DFT results

We ran MS2 on ZrSnSe4 (space group Imma) and found that its calculated band gap is 0.00 eV. When an InGa2As3(11-20) slab (space group P3m1, #156) (4.2 Å film) is calculated with MACE-MPA-0 (machine-learned potential), the surface energy γ is 0.45 J/m². We ran PET-OMAD-S (machine-learned potential) on BaGa2Au3 (space group P-3m1, #164) and found that its mean atomic volume is 21.7 Å³ per atom. When a (110) film of InP (about 8 Å thick, with Sb for the outermost P) is calculated with PBE0@PBE, the E_vac − E_VBM is 4.91 eV. We ran LAK on InAl2As3 (space group P3m1) and found that its calculated max. energy gap near E_F is 1.763 eV and its calculated energy separation between the highest filled and lowest empty states is 1.763 eV. When the neutral V_C defect (site 7 of 8) in HfSi7C8 (space group Pm, #6) (32-atom cell) is calculated with DFT (r2SCAN) (remark: doubtful: the moment doesn't fit the electron count, so bands are partly filled on this k-mesh), the total magnetic moment per cell is 0.625 Bohr magnetons and the maximum local spin moment is 0.034 Bohr magnetons. When the neutral V_O defect in α-LiAlO2 (28-atom cell) is calculated with DFT (LDA), the average outward displacement of the defect's nearest neighbors is 0.011 Å and the largest displacement of a host atom is 0.062 Å. We ran HSE06@PBE on a MgCdZnO3(11-20) slab (space group P3m1, #156) (9.4 Å film) and found that its calculated band gap is 2.19 eV. We ran r2SCAN+D3(BJ) on SiSe2 (space group C2/c, #15) and found that its cell length a is 11.29 Å, its cell length b is 5.949 Å and its lattice constant c is 5.840 Å. We ran HSE06@PBE on the (110) surface of NaAgCl2 (space group P4/mmm) (11.0 Å film) and found that its calculated direct gap E_g,dir is 4.270 eV. We ran DFT (PBE) on TaNbGa6 (space group C2/m) and found that its density of electronic states g(E) within roughly 0.4 eV on either side of the Fermi level is 0.229 states/eV per atom. We ran SevenNet-0 (machine-learned potential) on a CoAg2Cu(0 1 0) slab (space group C2/m, #12) (6.7 Å film) and found that its surface energy γ is 1.09 J/m². We ran DFT (PBEsol) on the neutral V_Nb defect in Hf3Nb2CN4 (space group R-3m, #166) (40-atom cell) and found that its density of electronic states g(E) within roughly 0.4 eV on either side of the Fermi level is 0.291 states/eV per atom. We ran DFT (PBEsol) on InGaAlPAs2 (space group Pm, #6) and found that its enthalpy of formation is -0.32 eV atom⁻¹. We ran MACE-MPA-0 (machine-learned potential) on a Sc2O3(0001) slab (space group P-3m1, #164) (5.5 Å film) and found that its surface energy γ is 0.56 J/m². When the neutral V_Hf defect in HfSnS4 (space group P-3m1, #164) (24-atom cell) is calculated with PBE+D3(BJ) (remark: doubtful: the moment doesn't fit the electron count, so bands are partly filled on this k-mesh), the total magnetic moment per cell is 1.449 Bohr magnetons and the maximum local spin moment is 0.179 Bohr magnetons. We ran DFT (PBE) on the Al_Ge defect (site 6 of 8) in SiGe2N4 (space group P1, #1) (1 in 8) (remark: doubtful: it includes the strain energy of another functional's geometry) and found that its substitution energy E_sub is -1.01 eV. We ran PET-OMAD-S (machine-learned potential) on the neutral V_Mg defect in Mg2ZnS3 (space group Immm, #71) (30-atom cell, from the pure elements) and found that its ΔE_f is 4.57 eV. When the Bi_W defect (site 1 of 2) in WN (space group P6_3/mmc, #194) (25% Bi) is calculated with DFT (PBEsol), the density of electronic states g(E) within roughly 0.4 eV on either side of the Fermi level is 0.352 states/eV per atom. We ran DFT (PBEsol) on the Bi_Se defect in Ge4SSeTe2 (space group Pm, #6) (1 in 4) and found that its cell length a is 4.179 Å, its cell length b is 4.026 Å, its lattice constant c is 11.46 Å, its average distance from the impurity site to the 6 nearest atoms is 2.938 Å and its relative change in volume per atom is 0.887 %. We ran MACE-MPA-0 (machine-learned potential) on the Y_Zr defect (site 1 of 2) in ordered Hf0.25Zr0.75O2 (space group Amm2, #38) (1 in 6) and found that its substitution energy E_sub is 1.26 eV. We ran DFT (PBEsol) on a cubic Mg2Sn(1 1 1) slab (15.6 Å film) and found that its surface energy γ is 0.51 J/m². When SbP2 (space group P2_1/m, #11) is calculated with PBE+D3(BJ), the average spacing between adjacent layers is 3.943 Å. We ran DFT (PBE) on BaSrAg4O4 (space group I-4m2, #119) and found that its harmonic mean of the directional hole effective masses is 0.551 mₑ. We ran HSE06@PBE on a BeZnSTe(0 1 0) slab (space group Cm, #8) (3.9 Å film) and found that its calculated band gap is 3.95 eV. When a Ti2CO(11-20) slab (space group R-3m, #166) (9.0 Å film) is calculated with PBE+U, the work function Φ is 3.20 eV. When an AuCuSn2(11-20) slab (space group P-3m1, #164) (4.3 Å film) is calculated with DFT (PBE), the density of electronic states g(E) within roughly 0.2 eV on either side of the Fermi level is 0.601 states/eV per atom. We ran rev-vdW-DF2 on a two-dimensional (2D) nanosheet of orthorhombic GeS (space group Pnma, #62) (2 layers) and found that its electron affinity χ is 3.71 eV. Experiment gives GeS (Pnma) an electron affinity of 4.11 eV (photoemission ionisation energy minus band gap). When the neutral O_i defect in NbWS3Se (space group P3m1, #156) (24-atom cell, from the pure elements) is calculated with DFT (PBE) (remark: doubtful: it includes the strain energy of another functional's geometry), the ΔE_f is 0.18 eV. We ran MACE-MPA-0 (machine-learned potential) on a theta-Al2O3(1 0 0) slab (22.9 Å film) and found that its surface energy γ is 0.63 J/m². Measurements on Al2O3 (phase not stated) find a mean surface energy of 0.905 J/m² (polycrystal). When an In(0 0 1) slab (space group I-43d, #220) (9.0 Å film) is calculated with r2SCAN+rVV10, the work function Φ is 3.95 eV. Measurements on In (I4/mmm) find a work function of 4.12 eV. We ran HSE06@PBE on rutile-type ZrO2 and found that its calculated band gap is 5.59 eV. Measurements on ZrO2 (phase not stated) find a band gap of 5.8 eV (indirect).